Calculated properties

[PET-MAD-S 1.6 (machine-learned potential)] NaCl-type stannous telluride: volume = 32.6 Å³ per atom [measured: volume 31.55 Å³/atom (diffraction)]
[CHGNet 0.3.0 (machine-learned potential)] In2NbSbO8 (space group P2): volume = 12.6 Å³ per atom
[PET-OMat-S (machine-learned potential)] SrO2 (strontium dioxide) (space group No. 15): volume = 15.6 Å³ per atom [measured: SrO2 (I4/mmm): volume 13.76 Å³/atom (diffraction)]
[r²SCAN+rVV10] ordered In0.5Ga0.5Te (space group No. 23), at 1 GPa: volume = 28.9 Å³ per atom
[PET-OMAD-S (machine-learned potential)] SrIn (space group Cmcm): volume = 34.2 Å³ per atom
[r²SCAN] MoNi3 (space group Pmmn), +1.6% biaxial strain in the (001) plane: volume = 11.8 Å³ per atom [measured: unstrained MoNi3 (Pmmn): volume 11.90 Å³/atom (diffraction)]
[LDA] Pb3CdSe4 (space group No. 139), at 6 GPa: volume = 24.2 Å³ per atom
[EAM (force field)] Co6CuAg (space group No. 25): volume = 12.1 Å³ per atom
[GGA-PBEsol] CsScH2P2O8 (space group No. 14), +3% uniaxial strain along [100]: volume = 12.9 Å³ per atom [measured: unstrained CsScH2P2O8 (P21/c): volume 12.88 Å³/atom (295 K, diffraction)]
[r²SCAN] TlInB2O6 (space group No. 148): volume = 11.0 Å³ per atom
[GGA-PBEsol] Ta2Si (ditantalum silicide) (space group No. 140), -0.8% uniaxial strain along [100]: volume = 15.8 Å³ per atom
[vdW-DF-C09] Pb4SnS5 (space group No. 166): volume = 25.9 Å³ per atom
[MEAM (force field)] D03-ordered triiron aluminide, -1.2% uniaxial strain along [111]: volume = 11.8 Å³ per atom
[r²SCAN] Bi2SbS2 (space group No. 12), +4.5% biaxial strain in the (001) plane: volume = 30.6 Å³ per atom
[LDA] CTe2 (carbon ditelluride) (space group No. 205), at 2 GPa: volume = 28.0 Å³ per atom
[GGA-PBEsol] Nb2Ir5Al (space group No. 47): volume = 14.8 Å³ per atom
[GGA-PBEsol] TiMnV4Mo2 (space group No. 59): volume = 13.6 Å³ per atom
[SCAN+rVV10] Ti3AlN (space group No. 221), +1.5% biaxial strain in the (111) plane: volume = 14.1 Å³ per atom
[PET-OMat-S (machine-learned potential)] SiGe2 (space group No. 70) (remark: doubtful: it relaxed to a cell whose proportions differ from the given one's by over 8%): volume = 18.1 Å³ per atom
[GGA-PBEsol] Na2AgRhCl6 (space group No. 225): volume = 23.4 Å³ per atom
[r²SCAN+SOC] Mg2Y6N (space group Fm-3m), -2.4% biaxial strain in the (001) plane: volume = 26.1 Å³ per atom
[r²SCAN] OsBi6O12 (space group No. 148), at 8 GPa: volume = 14.1 Å³ per atom
[r²SCAN+D4] C6Cl8O4 (space group No. 2), at 3 GPa: volume = 15.8 Å³ per atom
[LDA] La2Zn2Cu (space group No. 12): volume = 21.8 Å³ per atom
[GGA-PBEsol] Tl2PbSe3 (space group No. 12): volume = 27.1 Å³ per atom
[HSE] La4Zn4InSn3 (space group No. 6): volume = 25.7 Å³ per atom
[r²SCAN+rVV10] ordered ScBiTe0.5Se0.5 (space group No. 99), +1% biaxial strain in the (100) plane: volume = 26.1 Å³ per atom
[PET-OMAD-S (machine-learned potential)] MgHg3Te4 (space group R3m): volume = 34.3 Å³ per atom
[rev-vdW-DF2] LiCdBr3 (space group No. 12): volume = 29.3 Å³ per atom
[rev-vdW-DF2] Ge6HfSe8 (space group No. 148): volume = 25.9 Å³ per atom
[r²SCAN+D3(BJ)] C4H16B5NO11 (space group No. 1) (remark: doubtful: the cell isn't fully relaxed): volume = 9.1 Å³ per atom [measured: volume 9.50 Å³/atom (120 K, diffraction)]
[LDA] ordered GaAs0.2Sb0.8 (space group No. 82): volume = 26.9 Å³ per atom